Computed values

compound; symmetry; system; measured; functional; remark; result
orthorhombic tridymite (silica); C2221; neutral interstitial Cu atom (Cu_i), 36-atom simulation cell; -; PBE; -; "total magnetic moment per cell 1 Bohr magnetons; largest single-site spin moment (m_max) 0.897 Bohr magnetons"
CdCl2; R-3m; sheet, 2 layers; -; CHGNet 0.3.0+D3(BJ) (machine-learned potential); -; energy of cleavage 0.16 J m-2
ordered Cd0.5Zn0.5Te; -; slab model of the (11-20) surface, t_film ≈ 9 Å, surface ∥ parent {110}_cubic; -; PBEsol; -; ionization potential (IP) 5.26 eV
Nb2WMoSe8; Pmm2; neutral W interstitial, 24-atom cell; -; revTPSS; -; density of electronic states g(E) within roughly 0.4 eV on either side of the Fermi level 0.401 states/eV per atom
zinc-blende CdTe; F-43m; (110) surface, 4.7 Å film; -; revPBE; doubtful: it includes the strain energy of another functional's geometry; E_surf 0.10 J m-2
STa3Te5; -; two-dimensional crystal; -; PBEsol; -; "mean nearest-neighbour distance 2.628 Å; thickness d from the bottommost to the topmost atom 3.724 Å; lattice parameter a 6.170 Å; average distance d_avg from S to the 3 nearest atoms 2.440 Å; average distance d_avg from Te to the 3 nearest atoms 2.784 Å"
N2STi2; Cmc21; -; -; PBE; -; volume 18.5 Å3/atom
ordered Sn0.4Ge0.6Se0.4Te0.6(010); Cm; 6.3 Å thick film; -; PBE; -; ionization potential (IP) 4.43 eV
Be3O4Sr; P-62c; neutral O vacancy (V_O) (3-fold site), pure-element reservoirs, 48-atom supercell; -; PBE; -; defect formation energy 6.93 eV
alpha-germanium selenide; Pnma; two-dimensional crystal, N = 4 layers; GeSe (orthorhombic layered, Pnma): ionisation energy = 5.48 eV (XPS); rev-vdW-DF2; -; ionization potential (IP) 4.72 eV
AlMo3(010); Immm; 4.4 Å thick film; -; LDA; doubtful: it includes the strain energy of another functional's geometry; E_surf 2.70 J m-2
AlFHfN2; P-6m2; -; -; PBE; -; volume 11.8 Å3/atom
ruthenium; -; slab model of the (0001) surface, ca. 8 Å thick; -; r2SCAN; -; density of electronic states g(E) within roughly 0.2 eV on either side of the Fermi level 1.163 states/eV per atom
ordered AlSb0.5As0.5; Pmc21; -; -; PBE; -; "direction-averaged hole mass m_h (harmonic mean) 0.224 m0; Voigt–Reuss–Hill shear modulus 32.55 GPa; Young's modulus (Voigt–Reuss–Hill average) 82.07 GPa; maximum phonon frequency at Γ (simulation cell) 338.1 cm^-1; Poisson's ratio (Voigt–Reuss–Hill average) 0.261; H_V (empirical estimate) 4.915 GPa"
HfSSe; P3m1; -; -; r2SCAN; -; calculated minimum direct band gap 1.877 eV
magnesium telluride; Cmc21; neutral Te self-interstitial (Te_i), 32-atom supercell at +1.5% equibiaxial strain parallel to (10-10), Mg-rich growth conditions; -; PBEsol; doubtful: it includes the strain energy of another functional's geometry; defect formation energy 2.55 eV